Task: estimate the r2SCAN+rVV10 result for Y2ZnSe4 (Cmcm).
Answer: E_f -1.71 eV/atom

Task: estimate the r2SCAN result for TiCoPo (F-43m, cubic).
Answer: volumetric mass density 9.33 g/cc, ΔE vs. competing phases 406 meV atom⁻¹, cohesive energy E_c 3.87 eV/atom and density of states at the Fermi level 0.34 per eV per atom

Task: estimate the r2SCAN result for rhodium indium antimonide (Rh₂InSb) (Fm-3m, cubic).
Answer: E_f -0.27 eV/atom

Task: estimate the r2SCAN+rVV10 result for a (001)-oriented surface of Cs-Pt-In-Ga compound CsPt₃In₂Ga₂ (P4mm, tetragonal) (another cut).
Answer: surface energy 0.57 J/m2

Task: estimate the r2SCAN result for Aurivillius-phase SBT (Cmc2₁, orthorhombic).
Answer: B_0 87 GPa

Experiment gives Cu(NO3)2 (Pmn21) a volume of 12.92 Å³/atom (diffraction).
Q: What does r2SCAN+U give for Cu(NO3)2 (I41/a)?
A: The volume is 17.0 Å3/atom.

Task: estimate the r2SCAN result for AgSc(SeO₄)₂ (C2/m, monoclinic).
Answer: E_f -1.32 eV/atom

Q: What does r2SCAN give for NaMo3B8 (C2/m)?
A: The net spin moment is 0.00 μ_B/atom.

Task: estimate the HSE06 result for bismuth magnesium telluride (Bi₂Mg₁₅Te₁₂) (R-3, rhombohedral).
Answer: calculated minimum direct energy gap 2.42 eV and calculated band-gap energy (incl. SOC) 2.07 eV

Task: estimate the r2SCAN result for a (102)-oriented surface of lanthanum tin carbide (La₃SnC) (Pnma, orthorhombic).
Answer: electron work function 3.21 eV

Q: What does HSE06+D3 give for lead fluoride (PbF₃) (P2₁/m, monoclinic)?
A: The volume is 14.1 Å3/atom.

Task: estimate the r2SCAN result for a (11-1)-oriented Cu₂HgSnSe₃S surface (Cm, monoclinic).
Answer: surface energy 0.39 J/m2

Task: estimate the r2SCAN result for Tl₄Ca₈FeTiTa₁₀O₃₉ (P1, triclinic).
Answer: volumetric mass density 6.86 g/cc, ΔE vs. competing phases 42 meV atom⁻¹ and cohesive energy E_c 6.52 eV/atom

Q: What does HSE06 give for Hf₃AsN₃ (P-31m, trigonal)?
A: The volume is 15.9 Å3/atom.

Task: estimate the r2SCAN result for Hf6OsTe2 (P-62m).
Answer: B_0 135 GPa

Q: What does HSE06 give for zinc hafnium oxide (ZnHf₂O₅) (Cmcm, orthorhombic)?
A: The net spin moment is 0.00 μ_B/atom.

Q: What does r2SCAN give for the Co-Ni-Ga compound Co₃NiGa₂ (P4/mmm, tetragonal)?
A: The largest site-resolved magnetic moment is 2.19 Bohr magnetons, the net magnetization is 0.88 T, the magnitude of the spin polarization at the Fermi level is 57 % and the energy advantage of parallel spin alignment over the best alternative arrangement is 11 meV per magnetic atom.

Task: estimate the r2SCAN+rVV10 result for Ba₂H₂Te (I4/mmm, tetragonal).
Answer: B_0 34 GPa

Task: estimate the HSE06 result for Rb₄CaY₂HfO₈ (Cmce, orthorhombic).
Answer: calculated band gap 5.19 eV

Task: estimate the r2SCAN+U result for bismuth copper manganese oxide (Bi₂₄Cu₇MnO₄₈) (C2, monoclinic).
Answer: volume 15.3 Å3/atom

Q: What does r2SCAN give for a (112)-oriented surface of Fe-Pt-Zn compound FePt₂Zn (I4/mmm, tetragonal)?
A: The electron work function is 4.95 eV.

Q: What does r2SCAN give for Nb4O9(O2) (P1)?
A: The E_f is -2.60 eV/atom.

As measured, RuSi (phase not stated) has a formation enthalpy of -84.5 kJ/mol (298 K).
Task: estimate the r2SCAN+rVV10 result for B20 ruthenium monosilicide.
Answer: E_f -0.67 eV/atom

Task: estimate the r2SCAN result for Mn2NbGa (Cmcm).
Answer: volumetric mass density 7.44 g/cc, ΔE vs. competing phases 51 meV atom⁻¹, cohesive energy E_c 4.13 eV/atom and density of states at the Fermi level 0.57 per eV per atom

Q: What does the study of a defect (r2SCAN, against HSE06's band edges) give for a hydrogen interstitial defect in indium gallium aluminum arsenide (InGa₂AlAs₄) (I-42m, tetragonal)?
A: The defect formation energy at mid-gap under the most favorable growth conditions is 1.95 eV.

Task: estimate the r2SCAN result for La5Si3O13 (P63/m).
Answer: net spin moment 0.00 μ_B/atom

Q: What does r2SCAN give for CaZr₈Mo₄Sn₃B₂₀ (P-31m, trigonal)?
A: The volumetric mass density is 6.33 g/cc, the ΔE vs. competing phases is 102 meV atom⁻¹, the cohesive energy E_c is 6.41 eV/atom and the density of states at the Fermi level is 0.20 per eV per atom.

Task: estimate the r2SCAN result for NbSbO₅ (P2₁/c, monoclinic).
Answer: volumetric mass density 5.88 g/cc, ΔE vs. competing phases -26 meV atom⁻¹ and cohesive energy E_c 5.46 eV/atom

Q: What does r2SCAN+U+rVV10 give for a (201)-oriented B-vanadium(V) oxide surface?
A: The surface energy is 0.71 J/m2.

Q: What does r2SCAN give for a (001)-oriented Magnéli phase V₈O₁₅ surface?
A: The surface energy is 1.10 J/m2.

Experimentally, Bi2O3 (α (bismite), P21/c) has a density of 9.371 g/cm³ (298 K, X-ray density).
Task: estimate the r2SCAN result for bismuth(III) oxide (Bi₂O₃) (Pa-3, cubic).
Answer: volumetric mass density 8.50 g/cc

As measured, HgTe (F-43m) has a formation enthalpy of -0.176 eV/atom (298 K).
Task: estimate the r2SCAN+rVV10 result for cinnabar-type mercuric telluride.
Answer: E_f -0.15 eV/atom